Simulation summary

SiGe (I-4m2) | PBE+SOC | density of electronic states g(E) within roughly 0.2 eV on either side of the Fermi level 0.372 states/eV per atom
Hf2Al3C4 (P63/mmc) | SevenNet-l3i5 (machine-learned potential) | V/N 12 Å³ per atom
NaLaHf2O6 (P4/mmm) | SevenNet-l3i5 (machine-learned potential) | Hill-averaged shear modulus GH 80.49 GPa | Young's modulus (Voigt–Reuss–Hill average) 208.6 GPa | c11 317.1 GPa | c12 70.97 GPa | c13 105.4 GPa | c33 338.5 GPa
rhombohedral InGaSe₂ (R3m), biaxially strained by +3% in the (0001) plane | PBEsol+D3 | V/N 26 Å³ per atom
CoCl2, sheet | r2SCAN | length of lattice vector a 3.537 Å | mean nearest-neighbour distance 2.434 Å | thickness between the outermost atoms 2.649 Å
rhombohedral MgCdS₂ (R3m), biaxially strained by -1.5% in the (101̄0) plane | PBEsol | static dielectric constant ε0 8
hexagonal LaRu₃Pb₂ (P6/mmm), at p = 1.5 GPa | PBEsol | magnetic moment per atom 0.1 μB per atom
trigonal hafnium dioxide (P3₁21) | r2SCAN | ΔEf -3.5 eV/atom; vs experimental value: HfO2 (phase not stated): formation enthalpy = -1110 kJ/mol, or -3.85 eV/atom
Ba2SrTi3O9 (Amm2), +1.6% biaxial strain in the (001) plane, other dimensions held | rigid-ion Morse (force field) (remark: doubtful) | ΔE vs. the undeformed cell 7.720 meV per atom | mean biaxial stress (tension positive) 5.906 GPa
AuZn2Ga2 (Ccc2), -1% biaxial strain in the (010) plane | MACE-MPA-0 (machine-learned potential) (remark: doubtful: it relaxed to a cell whose proportions differ from the given one's by over 8%) | ΔE vs. the undeformed cell 0.844 meV per atom | mean biaxial stress (tension positive) -0.753 GPa
trigonal In₈Te₃Se₃S₂ (P3m1), under uniaxial strain of +2.4% in the [11̄00] direction | PBE+D3(BJ) | V/N 31 Å³ per atom
half-Heusler TiNiSi, under uniaxial strain of -0.8% in the [111] direction | HSEsol | theoretical minimum direct energy gap 1.714 eV
ScSbS₃, 2D sheet | PBEsol+SOC | directionally averaged hole effective mass (harmonic mean) 0.466 m_0
γ-Ge3N4 (Fd-3m) | PBE (remark: without LO-TO splitting) | highest Γ-point phonon frequency 795 cm⁻¹; vs experimental value: highest zone-centre phonon = 854 cm⁻¹ (polycrystal, Raman)
HfTeO4 (Cmmm) | HSE06@PBE | theoretical minimum direct energy gap 2.776 eV
rhombohedral Ge₃Si₁₁ (R3m), under uniaxial strain of +0.5% in the [0001] direction | LDA | theoretical minimum direct energy gap 0.959 eV
V₂MoReS₈, 2D sheet | PBE | density of electronic states g(E) within roughly 0.2 eV on either side of the Fermi level 0.383 states/eV per atom
GeSSe, 2D sheet | RPBE+D3 (remark: doubtful) | valence band maximum below the vacuum level 5.6 eV
rhombohedral MgZnO₂ (R3̄m), under uniaxial strain of +2.4% in the [0001] direction | LDA | directionally averaged hole effective mass (harmonic mean) 1.065 m_0
rhombohedral HgZnSTe (R3m), at p = 2 GPa | r2SCAN | lowest ω_opt(Γ) (< 0 if imaginary) 29.23 cm⁻¹
tetragonal Sr₂MnVO₆ (P4/mmm) | PET-OMat-S (machine-learned potential) | c44 89.64 GPa
hexagonal mercuric sulfide (P6₃mc) | PBE | bulk modulus K 50 GPa; vs experimental value: HgS (cinnabar, P3121): bulk modulus = 19.4 GPa (powder, compressibility data)
tetragonal La₂TiGaO₆ (P4/mmm) | PBE (remark: doubtful) | spin polarization around the Fermi energy 64.72 %
orthorhombic InGaAlSb₃ (Imm2), +1.5% shear deformation between [010] and [100] | PBEsol | theoretical minimum direct energy gap 0.153 eV
B2 cobalt aluminide, +2% (001) biaxial strain, out-of-plane dimension fixed | EAM (force field) | ΔE vs. the undeformed cell 7.574 meV per atom | mean biaxial stress (tension positive) 4.189 GPa
hexagonal WSTe (P6̄m2), at p = 3 GPa | PET-MAD-S 1.6+D3(BJ) (machine-learned potential) | V/N 20 Å³ per atom
VN (Fm-3m), on the lattice of NbN | LDA | magnetic moment per atom 0.0 μB per atom
hexagonal RbCa₄AsO₃ (P6̄m2), under uniaxial strain of -1.6% in the [0001] direction | HSE06@PBE | theoretical minimum direct energy gap 2.384 eV
monoclinic ZrGeSiO₆ (P2) | PBE | me* 0.85 m_0
CaHgSb (P-62m) | PBE | density of electronic states g(E) within roughly 0.2 eV on either side of the Fermi level 0.354 states/eV per atom
monoclinic ZrPtS₄ (C2/m), under uniaxial strain of -1.6% in the [001] direction | rVV10 | maximum distance from Zr to its first-shell neighbors 2.589 Å | average transverse strain 0.543 %
cubic Ba₂ZrPbO₆ (Fm3̄m), biaxially strained by -0.75% in the (111) plane | r²SCAN+rVV10 (remark: doubtful) | directionally averaged hole effective mass (harmonic mean) 1.278 m_0